crystal, symmetry, system, theory, calculated electronic band gap [eV], measured
SrCaAu2Sb2, Cm, -, SOGGA11, 0.00, -
VMoSe3Te, P3m1, -, DFT-HSE06, 0.00, -
Ca2Ir3As, R-3m, -, WC, 0.00, -
FrAu2CuSe2, C2/m, -, DSH, 3.02, -
Pd2AuInSn, P3m1, -, DFT-r2SCAN, 0.00, -
rock-salt MgSe, Fm-3m, -, DFT (LDA), 1.70, "MgSe (zinc blende, F-43m): band gap = 4.05 eV (300 K)"
LiLaYC3O9F, P3m1, -, RS-DDH, 7.47, -
PdFeOTe, P4/nmm, -, N12-SX, 0.00, -
Ti10AlGa, C2/m, -, LDA (VWN), 0.00, -
AgGaBr2I2, P1, -, GW (G0W0@r²SCAN), 4.58, -
stannite Cu2HgSiTe4, I-42m, -, DFT-r2SCAN, 0.29, -
Ga3AlAs3N, Pmm2, -, DFT-PBEsol, 0.00, -
W2Ni4Al3Ge3, I4/mmm, -, r²SCAN+rVV10, 0.00, -
In2GaAl3N6, P31m, -, GW (G0W0@PBEsol), 2.66, -
zirconium(IV) chloride, I-42m, at 8 GPa, HISS, 5.57, -
Al2AsBi, R3m, -, TASK, 1.01, -
ScGaAl2N4, P2/m, -, SCAN0, 4.03, -
SrAg2S2, I4/mmm, -, PBE0, 2.21, -
PtTe, R-3m, +2.4% uniaxial strain along [1-100], HSE06+D3(BJ), 0.00, "unstrained PtTe (R-3m): band gap = 0 eV (a metal, no gap)"
MoPtS3Te, P3m1, -, DFT-HSE06, 0.00, -
zinc zirconate, Pnma, -, DFT-HSE06, 4.85, -
gallium antimonide, -, +4.5% shear strain between [110] and [001], r²SCAN0, 1.37, "unstrained GaSb (zincblende, F-43m): band gap = 0.73 eV (300 K)"
MgHgZnSe3, P3m1, -1% biaxial strain in the (11-20) plane, Hartree-Fock, 7.02, -
Al3P2Sb, P3m1, -0.8% uniaxial strain along [11-20], DFT-HSE06, 0.76, -